First-principles data

According to LDA, LaO2 (Amm2) has a calculated band gap Eg of 2.1 eV.
At the PBEsol level, a Ca2IrMg3(10-10) slab (P6_3/mmc, #194) (film thickness 5.1 Å) shows a calculated band gap Eg of 0.0 eV.
At the HSE06 level, a CoPt(10-10) slab (P-3m1, #164) (film thickness 9.2 Å) shows a calculated band gap Eg of 0.0 eV. As measured, bulk CoPt (phase not stated) has a band gap of 0 eV (metallic, no gap).
At the optB88-vdW level, a SiSn(100) slab (C2, #5) (H-passivated thin film, t = 3.8 Å) shows a calculated band gap Eg of 3.1 eV.
At the HSE06 level, IrPd (Fddd, #70) shows a calculated band gap Eg of 0.0 eV.
At the HISS level, As3Ga5Sb2 (I-4m2, #119) shows a calculated band gap Eg of 1.1 eV. In the lab, GaAs0.6Sb0.4 (alloy, F-43m) shows a band gap of 0.95 eV (298 K, E0 transition; flash-evaporated films and bulk samples, optical measurement).
At the HSE06 level, a NiTi(001) slab (Pnma, #62) (film thickness 10.1 Å) shows a calculated band gap Eg of 0.0 eV. In the lab, bulk NiTi (phase not stated) shows a band gap of 0 eV (metallic, no gap).
At the BEEF-vdW level, Au3In2Pd (C2/m, #12) shows a calculated band gap Eg of 0.0 eV.
At the BEEF-vdW level, YbAu3 (Pmmn) (remark: 4f levels left out) shows a calculated band gap Eg of 0.0 eV.
According to PBEsol, a film, in (100) orientation, of Bi2Nb4Si (slab thickness of about 10 Å, surface indexed in the ordered cell) has a calculated band gap Eg of 0.0 eV.
At the HSE06 level, the (001) surface of PdAgF4 (P21/c) (11.2 Å film) shows a calculated band gap Eg of 0.7 eV.
At the HSE06 level, a Ga2Te5(101) slab (I4/m, #87) (film thickness 5.1 Å) shows a calculated band gap Eg of 1.6 eV. When Ga2Te5 (I4/m) is measured, the smallest direct gap is 1.36 eV (film, optical absorption corrected for scattering).